How well do first-principles methods describe Yb2Au3Sn2 (R-3m)?

Volume: calculated: r2SCAN+rVV10 21.85 Å³/atom; DFT-r2SCAN 22.32 Å³/atom | measured: 21.99 Å³/atom (294 K, diffraction)